Computed values

crystal; space group; expt.; functional; calculated widest band gap in the vicinity of the Fermi level [eV]; calculated E_gap (HOMO-LUMO) [eV]
ordered Mo0.5W0.5S2; P-6m2; Mo0.5W0.5S2 (alloy, P63/mmc): band gap 1.4 eV (photoluminescence at ambient conditions); PBE0@PBE; 2.086; 2.086